PBEsol predicts that Co3Al (P-6m2) (under an applied pressure of 20 GPa) has a volume of 10.2 Å³/atom.
As measured, CsPbBr3 (Pm-3m) has a volume of 40.45 Å³/atom (diffraction). r2SCAN gives cubic CsPbBr3 (Pm-3m) a volume of 42.0 Å³/atom.
r2SCAN predicts that Au3Cu3Sn5Bi (P3m1) has a volume of 21.3 Å³/atom.
PET-OMAD-S (machine-learned potential) predicts that ordered KTa0.5Nb0.5S3 (P4/m) (under an applied pressure of 6 GPa) has a volume of 20.3 Å³/atom.
PBE gives VW2GeSi5 (I4mm) a volume of 13.7 Å³/atom.
In experiments on unstrained TlCuSe2 (I-42d), the volume is 24.81 Å³/atom (diffraction). PBE+D3(BJ) gives chalcopyrite TlCuSe2 (biaxial ε∥ = +0.75%, (001) plane) a volume of 26.1 Å³/atom.
vdW-DF gives ordered WTaSi1.5Ge0.5 (Pmm2) (remark: doubtful: it relaxed to a cell whose proportions differ from the given one's by over 8%) a volume of 16.4 Å³/atom.
PBEsol gives TeMoO6 (P4/mmm) (under an applied pressure of 2.5 GPa) a volume of 13.3 Å³/atom.
GFN1-xTB (tight binding) predicts that ordered W0.5Mo0.5S1.75Se0.25 (Pm) (remark: doubtful: it relaxed to a cell whose proportions differ from the given one's by over 8%) has a volume of 17.5 Å³/atom.
PBEsol gives W2Nb3 (Fmmm) a volume of 16.7 Å³/atom.
PBE gives ordered Mg0.5Zn0.5In2O4 (F-43m) (under an applied pressure of 3 GPa) a volume of 12.9 Å³/atom.
PBEsol gives In2Ag3Au (P-6m2) a volume of 18.5 Å³/atom.
Measurements on unstrained SiC (P3m1) find a volume of 10.34 Å³/atom (diffraction). GFN1-xTB (tight binding) predicts that 10H-carborundum (P3m1) (+3.6% [1-100] uniaxial strain) has a volume of 11.5 Å³/atom.
r2SCAN gives Ni2ThP2 (P4/nmm) (biaxial ε∥ = +2.25%, (100) plane) a volume of 15.4 Å³/atom.
PBEsol predicts that CuPt-ordered GaAs0.5Sb0.5 (R3m) (-3% [0001] uniaxial strain) has a volume of 25.4 Å³/atom.
rigid-ion Morse (force field) gives ordered Mg0.5Zn0.5O (P3m1) (P3m1 atomic arrangement with 50% mixed pairs) a volume of 11.8 Å³/atom.
In the lab, unstrained Hg11Ga4P4Cl16 (C2/m) shows a volume of 29.07 Å³/atom (293 K, diffraction). PET-OMAD-S (machine-learned potential) predicts that Hg11Ga4P4Cl16 (C2/m) (+1% uniaxial strain along [001]) has a volume of 29.5 Å³/atom.
In experiments on PdSe (P42/mbc), the volume is 19.50 Å³/atom (153 K, diffraction). SevenNet-l3i5 (machine-learned potential) gives PdSe (palladium monoselenide) (F-43m) a volume of 22.8 Å³/atom.
MACE-MPA-0 (machine-learned potential) predicts that KLaSn2O6 (P4/mmm) (at 2.5 GPa) has a volume of 13.6 Å³/atom.
LDA predicts that TiPI (P3m1) (under an applied pressure of 1 GPa) has a volume of 21.7 Å³/atom.
MACE-MPA-0 (machine-learned potential) gives TiCoY2O6 (P4/mmm) a volume of 11.5 Å³/atom.
PET-MAD-S 1.6+D3(BJ) (machine-learned potential) predicts that ordered Cd0.5Zn0.5ClBr (Cm) (biaxial ε∥ = +3%, (100) plane) has a volume of 25.9 Å³/atom.
PBEsol gives Al3NAs2 (Imm2) a volume of 17.8 Å³/atom.
When BaO2 (I4/mmm) at ambient pressure is measured, the volume is 16.33 Å³/atom (diffraction). PBE gives BaO2 (barium dioxide) (Pnma) (under an applied pressure of 3 GPa) a volume of 16.4 Å³/atom.